{"compound": "TiWC", "space_group": "P3m1, No. 156", "method": "GGA-PBEsol", "volume [Å³ per atom]": 12.3}
{"compound": "In₄GaAlN₆", "space_group": "Cm, No. 8", "system": "-3.6% axial strain along [100] at fixed cross-section", "method": "r²SCAN", "calculated band gap [eV]": 1.03}
{"compound": "Co₃NiSi₈", "space_group": "Cmmm, No. 65", "system": "uniaxial strain ∥ [100]: +3%", "method": "GGA-PBE", "density of states within about 0.4 eV of the Fermi level [states/eV per atom]": 0.280, "energy relative to the unstrained cell [meV/atom]": 7.260, "uniaxial stress, positive in tension [GPa]": 6.119}
{"compound": "MoSi2-type Au2Al", "space_group": "I4/mmm", "method": "rev-vdW-DF2", "remark": "without LO-TO splitting", "highest zone-center phonon frequency [cm⁻¹]": 191}
{"compound": "KPtS₆I", "space_group": "P312, No. 149", "system": "using the KNiS₆I cell parameters", "method": "GGA-PBEsol", "mean distance to the nearest neighbour [Å]": 2.438, "mean distance from the Pt site to its 6 nearest neighbours [Å]": 2.335}
{"compound": "PdNi₃Si₄", "space_group": "Pm, No. 6", "system": "biaxial ε_∥ = +1.5%, (001) plane", "method": "GGA-PBEsol", "density of states within about 0.2 eV of the Fermi level [states/eV per atom]": 0.257, "energy relative to the unstrained cell [meV/atom]": 4.968, "mean in-plane stress, positive in tension [GPa]": 4.248}
{"compound": "HfPtTe₄", "space_group": "P2/m, No. 10", "method": "rVV10", "volume [Å³ per atom]": 29.7}
{"compound": "GaAl₃Sb₄", "space_group": "Pmm2, No. 25", "method": "GGA-PBEsol", "longest distance from Al to its first shell of neighbours [Å]": 2.930}
{"compound": "HfTi4N5", "space_group": "I4/m", "experiment": "Ti0.8Hf0.2N (alloy, Fm-3m): Young's modulus 447 GPa (film, Berkovich nanoindentation)", "method": "GFN1-xTB (tight binding)", "shear modulus (Hill average) [GPa]": 108.0, "Young's modulus (Hill average) [GPa]": 278.9, "elastic constant C11 [GPa]": 375.1, "elastic constant C12 [GPa]": 148.7, "elastic constant C13 [GPa]": 140.2, "elastic constant C33 [GPa]": 390.6}
{"compound": "ReSnS₂Te₂", "space_group": "Imm2, No. 44", "system": "biaxial ε_∥ = +1%, (100) plane", "method": "GGA-PBEsol", "density of states within about 0.4 eV of the Fermi level [states/eV per atom]": 0.394, "energy relative to the unstrained cell [meV/atom]": 0.751, "mean in-plane stress, positive in tension [GPa]": 0.480}
{"compound": "Zr₄Al₂SbP", "space_group": "Pm, No. 6", "system": "biaxial ε_∥ = +3%, (001) plane", "method": "GGA-PBEsol", "volume [Å³ per atom]": 19.7}
{"compound": "Hf₃S₄Se₂", "space_group": "P3̄m1, No. 164", "method": "PBE+D3(BJ)", "remark": "without LO-TO splitting", "highest zone-center phonon frequency [cm⁻¹]": 325}
{"compound": "K₂GeF₆", "space_group": "P3̄m1, No. 164", "system": "uniaxial strain ∥ [0001]: +1.5%", "experiment": "unstrained K2GeF6 (P-3m1): volume 14.13 Å³/atom (diffraction)", "method": "GGA-PBEsol", "volume [Å³ per atom]": 14.3}
{"compound": "cubic ZrO₂", "method": "WC", "hole mass (harmonic mean over directions) [m_e]": 0.719}
{"compound": "Al₃PAs₂", "space_group": "Cmc2₁, No. 36", "system": "uniaxial strain ∥ [010]: +1.5%", "method": "GFN1-xTB (tight binding)", "volume [Å³ per atom]": 21.6}
{"compound": "WGeSi", "space_group": "C2/m", "system": "+2.4% biaxial strain in the (010) plane, other dimensions held", "method": "GGA-PBEsol", "calculated band gap [eV]": 0.00}
{"compound": "GdBi₂O₄I", "space_group": "P4/mmm, No. 123", "system": "P = 2 GPa", "experiment": "GdBi2O4I (P4/mmm) at ambient pressure: a = 3.926, c = 9.578 Å (powder, diffraction)", "method": "GGA-PBEsol", "lattice constant a [Å]": 3.898, "lattice constant c [Å]": 9.332, "density [g/cm³]": 8.970, "mean distance to the nearest neighbour [Å]": 2.415, "shortest distance from Gd to its first shell of neighbours [Å]": 2.392, "longest distance from Gd to its first shell of neighbours [Å]": 2.392}
{"compound": "SiC", "space_group": "R3̄m, No. 166", "experiment": "SiC (phase not stated): shear modulus 168 GPa (298 K), Young's modulus 480 GPa", "method": "GGA-PBE", "shear modulus (Hill average) [GPa]": 161.4, "Young's modulus (Hill average) [GPa]": 377.7, "elastic constant C11 [GPa]": 457.5, "elastic constant C12 [GPa]": 72.85, "elastic constant C13 [GPa]": 42.83}
{"compound": "K3NaCr2O8", "space_group": "P-3m1", "system": "-1% uniaxial strain along [0001]", "experiment": "unstrained K3NaCr2O8 (hexagonal, P-3m1): density 2.767 g/cm³; unstrained K3NaCr2O8 (P-3m1): a = 5.857, c = 7.521 Å (diffraction)", "method": "GGA-PBE", "lattice constant a [Å]": 5.962, "lattice constant c [Å]": 7.548, "density [g/cm³]": 2.660, "mean distance to the nearest neighbour [Å]": 1.935, "shortest distance from Na to its first shell of neighbours [Å]": 2.396, "longest distance from Na to its first shell of neighbours [Å]": 2.396}
{"compound": "RuCo₂Ni", "space_group": "P4/mmm, No. 123", "method": "MACE-MPA-0 (machine-learned potential)", "shear modulus (Hill average) [GPa]": 116.6, "Young's modulus (Hill average) [GPa]": 297.9, "elastic constant C11 [GPa]": 341.6, "elastic constant C12 [GPa]": 163.9, "elastic constant C13 [GPa]": 167.2, "elastic constant C33 [GPa]": 334.4}
{"compound": "Pt2GeSi", "space_group": "Pmma", "method": "PET-OMat-S (machine-learned potential)", "formation energy [eV per atom]": -0.47}
{"compound": "fluorite-type PtSn2", "space_group": "Fm-3m", "method": "SCAN", "density of states within about 0.2 eV of the Fermi level [states/eV per atom]": 0.302}
{"compound": "BaSrHf₂O₆", "space_group": "P4/mmm, No. 123", "system": "biaxial ε_∥ = -1%, (100) plane", "method": "GGA-PBEsol", "remark": "doubtful", "hole mass (harmonic mean over directions) [m_e]": 1.181}
{"compound": "AgCuPtSn", "space_group": "F4̄3m, No. 216", "method": "GGA-PBEsol", "formation energy [eV per atom]": -0.14}